{"formula": "HfPd2Ag", "sg": "P4/mmm", "xc": "HISS", "V/N [Å³ per atom]": 16.9}
{"formula": "CaSnTe2", "sg": "P4/mmm, no. 123", "case": "-1.5% (001) biaxial strain", "xc": "PBEsol", "strain energy [meV atom⁻¹]": 5.877, "average of the two in-plane principal stresses (tension taken as positive) [GPa]": -2.014}
{"formula": "YLuBiO2", "sg": "I4mm, no. 107", "xc": "PBEsol", "formation energy per atom [eV atom⁻¹]": -2.73}
{"formula": "RbInF2Cl2", "sg": "P4/mmm, no. 123", "case": "using the CsInF2Cl2 cell parameters", "xc": "mBJ", "energy at which optical absorption first reaches 10 per micrometre [eV]": 7.070, "R(589 nm) [%]": 3.508, "refractive index n (λ = 589 nm)": 1.461, "optical extinction coefficient at a wavelength of 589 nm": 0.000, "refractive index n (λ = 193 nm)": 1.676, "optical extinction coefficient at a wavelength of 193 nm": 0.074}
{"formula": "Ge2Si3C2", "sg": "R3m, no. 160", "case": "at 6 gigapascals", "xc": "GFN1-xTB (tight binding)", "electronic density of states near the Fermi level (within about 0.4 eV) [states/eV per atom]": 0.152}
{"formula": "IrCuAl2", "sg": "Cmme, no. 67", "xc": "HSE12+SOC", "electronic density of states near the Fermi level (within about 0.2 eV) [states/eV per atom]": 0.046}
{"formula": "BaCaMg", "sg": "P4/nmm, no. 129", "xc": "PET-OMAD-S (machine-learned potential)", "formation energy per atom [eV atom⁻¹]": -0.04}
{"formula": "MoN", "sg": "P63/mmc", "case": "-1.2% biaxial strain in the (10-10) plane", "xc": "rMS-RPBEl", "electronic density of states near the Fermi level (within about 0.2 eV) [states/eV per atom]": 0.359, "strain energy [meV atom⁻¹]": 7.443, "average of the two in-plane principal stresses (tension taken as positive) [GPa]": -9.509}
{"formula": "K2ThCu2S4", "sg": "C2/m, no. 12", "case": "+1% (100) biaxial strain", "xc": "r²SCAN", "longest K–neighbour distance in the first coordination sphere [angstrom]": 3.745, "(100) out-of-plane strain [%]": -0.517}
{"formula": "SeOF2", "sg": "Pca21", "case": "at 4 GPa", "xc": "r2SCAN+D3(BJ)", "a-axis lattice constant [angstrom]": 5.221, "length of lattice vector b [angstrom]": 7.073, "unit cell dimension c [angstrom]": 5.840, "ρ_calc [g/cm^3]": 4.095, "mean nearest-neighbour (NN) spacing [angstrom]": 1.683, "shortest F–neighbor distance in the first coordination shell [angstrom]": 1.728, "observed": "SeOF2 (Pca21): a = 5.65, b = 7.46, c = 6.24 Å (diffraction, on the paper's own axes)"}
{"formula": "Ga2Al2As2PSb", "sg": "P2", "xc": "r²SCAN", "directionally averaged hole effective mass (harmonic mean) [m₀]": 0.193, "maximum phonon frequency at Γ (simulation cell) [cm⁻¹]": 391.6, "excess enthalpy over a mechanical mixture of Cmm2 Ga2Al2As3Sb and Cmm2 Ga2Al2P3Sb [meV atom⁻¹]": 2.764}
{"formula": "La2NbVO8", "sg": "I-4m2, no. 119", "xc": "HSE06+BSE", "remark": "doubtful", "E_B of the lowest-lying direct exciton [eV]": 1.581, "lowest optically allowed excitonic transition energy [eV]": 3.808, "index of refraction n at a wavelength of 589 nm accounting for electron-hole attraction": 2.072}
{"formula": "SnHfO3", "sg": "R3m, no. 160", "xc": "r²SCAN", "effective mass of electrons [m₀]": 0.39}
{"formula": "InAl3AsSb3", "sg": "P3m1, no. 156", "xc": "r²SCAN", "lowest zone-center optical phonon frequency (negative if imaginary) [cm⁻¹]": 34.51}
{"formula": "PbMgZn2Se2Te2", "sg": "Cm, no. 8", "case": "using the PbZn2CdSe2Te2 cell parameters", "xc": "HSE06", "remark": "doubtful: this method may have relaxed the cell to another structure than the given one; without LO-TO splitting", "ω_max(Γ) [cm⁻¹]": 309}
{"formula": "c-BAs", "case": "+1.5% uniaxial strain parallel to [001]", "xc": "PET-MAD-S 1.6 (machine-learned potential)", "strain energy [meV atom⁻¹]": 2.305, "uniaxial stress (+ tensile, − compressive) [GPa]": 3.494}